Calculated properties

[r²SCAN] In7As6Sb (R3m): calculated band gap = 0.0 eV
[HSE06@PBE] ordered LuGa0.5Al0.5O3 (No. 12): calculated band gap = 5.8 eV
[GW (G₀W₀@PBE)] LiInBr2I2 (No. 10), +2% biaxial strain in the (100) plane: calculated band gap = 2.8 eV
[GW (G₀W₀@PBE)] HfSSe (No. 156), -4.5% uniaxial strain along [0001], other dimensions held: calculated band gap = 1.1 eV
[HSE06@PBE] 2H-SnS2 (P-3m1), +2.4% biaxial strain in the (0001) plane: calculated band gap = 1.8 eV [experiment: unstrained SnS2 (P-3m1): band gap = 2.28 eV (single crystal, XPS and inverse photoemission)]
[HSE06@PBE] ZnSnO3 (R-3), on the lattice of ZnGeO3: calculated band gap = 4.2 eV [experiment: unstrained ZnSnO3 (R-3): optical gap = 3.7 eV (at an unstated temperature, by optical absorption)]
[GLLB-SC] SiO2 (No. 180), -2% biaxial strain in the (0001) plane: calculated band gap = 9.6 eV [experiment: unstrained SiO2 (quartz, P3121): band gap = 9.3 eV (single crystal, 298 K, indirect)]
[HSE06@PBE] ordered WS0.75Se1.25 (No. 156), +1% biaxial strain in the (0001) plane: calculated band gap = 0.9 eV
[GGA-PBE] NaP2BiSe6 (No. 4), -1% biaxial strain in the (001) plane (remark: doubtful: the k-points may have missed a band edge, or a crossing of bands): calculated band gap = 1.7 eV
[rSCAN] ordered NaTa0.5Nb0.5O3 (No. 146), +2% biaxial strain in the (0001) plane: calculated band gap = 3.0 eV
[GGA-PBE] hexagonal La2O3 (P-3m1), at 3 GPa: calculated band gap = 3.9 eV [experiment: La2O3 (P-3m1) at ambient pressure: band gap = 6.0 eV (approximate)]
[HSE] AuBiF4 (No. 65): calculated band gap = 2.1 eV